Computed values

PBE gives Cu₂InGaSe₄ (I4̄2m, #121) (+2.25% [001] uniaxial strain) a lattice constant a of 5.739 Å, a length of lattice vector c of 11.76 Å, a crystal density of 5.381 g/cm^3, an avg. NN distance r_NN of 2.477 Å, a shortest In–X distance (X in the first shell) of 2.653 Å and a maximum distance from In to its first-shell neighbors of 2.653 Å. r²SCAN gives NbZrV₂Si₄ (Pmm2, #25) a lattice constant a of 3.548 Å, a lattice parameter b of 7.199 Å, a length of lattice vector c of 4.741 Å, a crystal density of 5.461 g/cm^3, an avg. NN distance r_NN of 2.515 Å and a shortest Si–X distance (X in the first shell) of 2.437 Å. PBE predicts that rhombohedral perovskite potassium niobium oxide (-2% [0001] uniaxial strain) has a lattice constant a of 5.756 Å, a length of lattice vector c of 6.918 Å, a crystal density of 4.518 g/cm^3, an avg. NN distance r_NN of 2.071 Å, a shortest Nb–X distance (X in the first shell) of 1.898 Å and a maximum distance from Nb to its first-shell neighbors of 1.898 Å. In the lab, unstrained KNbO3 (rhombic, Amm2) shows a density of 4.64 g/cm³. PBE gives ZrTaSi₂ (Pmm2, #25) a lattice constant a of 3.740 Å, a lattice parameter b of 3.809 Å, a length of lattice vector c of 4.761 Å, a crystal density of 8.039 g/cm^3 and an avg. NN distance r_NN of 2.670 Å. r²SCAN gives Ni₈GeSi₇ (Cm, #8) (biaxially strained by +1.6% in the (001) plane) a lattice constant a of 11.38 Å, a lattice parameter b of 6.771 Å, a length of lattice vector c of 5.082 Å, a crystal density of 6.263 g/cm^3, an avg. NN distance r_NN of 2.278 Å and a shortest Ge–X distance (X in the first shell) of 2.325 Å. PBE+U predicts that Na₃YV₂O₈ (P3̄m1, #164) has a lattice constant a of 5.915 Å and a length of lattice vector c of 7.038 Å. PBE+D3(BJ) gives InOBr (Pmmn) (+4.5% uniaxial strain along [010]) a lattice constant a of 3.613 Å, a lattice parameter b of 4.282 Å, a length of lattice vector c of 8.564 Å, a crystal density of 5.282 g/cm^3, an avg. NN distance r_NN of 2.377 Å and a shortest In–X distance (X in the first shell) of 2.225 Å. Experimentally, InOBr (Pmmn) has a = 3.611 Å (quoted from ICSD 24059, on the paper's own axes). PBE predicts that CrFePt₂Cd₂ (R3m, #160) (remark: not the ground state) has a lattice constant a of 4.490 Å, a length of lattice vector c of 20.62 Å, a crystal density of 9.999 g/cm^3 and an avg. NN distance r_NN of 2.645 Å. PBE+D3(BJ) predicts that BiSbTe₃ (P2/m, #10) has a lattice constant a of 7.488 Å, a lattice parameter b of 4.307 Å, a length of lattice vector c of 10.47 Å, a crystal density of 7.209 g/cm^3, an avg. NN distance r_NN of 3.041 Å and an interaxial angle β in the conventional cell of 103.3 deg. PBEsol gives EuGeN2 (P3m1) (+1% biaxial strain in the (0001) plane) a lattice constant a of 3.508 Å, a length of lattice vector c of 5.820 Å, a crystal density of 6.764 g/cm^3, an avg. NN distance r_NN of 1.993 Å, a shortest Eu–X distance (X in the first shell) of 2.257 Å and a maximum distance from Eu to its first-shell neighbors of 2.479 Å. PBE predicts that Si2N2O (Cmc21) (+1.5% biaxial strain in the (010) plane) has a lattice constant a of 9.100 Å, a lattice parameter b of 5.508 Å, a length of lattice vector c of 4.971 Å, a crystal density of 2.670 g/cm^3, an avg. NN distance r_NN of 1.687 Å and a shortest O–X distance (X in the first shell) of 1.648 Å. As measured, Si2N2O (Cmc21) has a = 8.891, b = 5.478, c = 4.83 Å (diffraction, on the paper's own axes). As measured, unstrained Si2N2O (sinoite, Cmc21) has a density of 2.84 g/cm³ (calculated from X-ray cell). PBE gives SrLaNiO₄ (Cmcm, #63) a lattice constant a of 5.461 Å, a lattice parameter b of 12.31 Å, a length of lattice vector c of 5.480 Å, a crystal density of 6.296 g/cm^3 and an avg. NN distance r_NN of 2.099 Å. PBEsol predicts that Li₂Mg₂CO (R3m, #160) (P = 4.5 GPa) has a lattice constant a of 3.613 Å, a length of lattice vector c of 17.06 Å, a crystal density of 2.337 g/cm^3, an avg. NN distance r_NN of 2.117 Å, a shortest C–X distance (X in the first shell) of 2.023 Å and a maximum distance from C to its first-shell neighbors of 2.170 Å. PBEsol gives Cd₄Hg₂SeTe₅ (P3m1, #156) (biaxially strained by -2.4% in the (0001) plane) a lattice constant a of 4.444 Å, a length of lattice vector c of 22.75 Å, a crystal density of 6.692 g/cm^3, an avg. NN distance r_NN of 2.749 Å, a shortest Se–X distance (X in the first shell) of 2.652 Å and a maximum distance from Se to its first-shell neighbors of 2.679 Å. rev-vdW-DF2 gives TaMoSe4 (P-6m2) (+2.4% biaxial strain in the (0001) plane) a lattice constant a of 3.458 Å, a length of lattice vector c of 12.81 Å, a crystal density of 7.419 g/cm^3, an avg. NN distance r_NN of 2.591 Å, a shortest Se–X distance (X in the first shell) of 2.574 Å and a maximum distance from Se to its first-shell neighbors of 2.609 Å. PBEsol gives Hf3WO8 (Pmmm) a lattice constant a of 3.538 Å, a lattice parameter b of 4.960 Å, a length of lattice vector c of 7.088 Å, a crystal density of 11.31 g/cm^3, an avg. NN distance r_NN of 2.149 Å and a shortest O–X distance (X in the first shell) of 2.128 Å.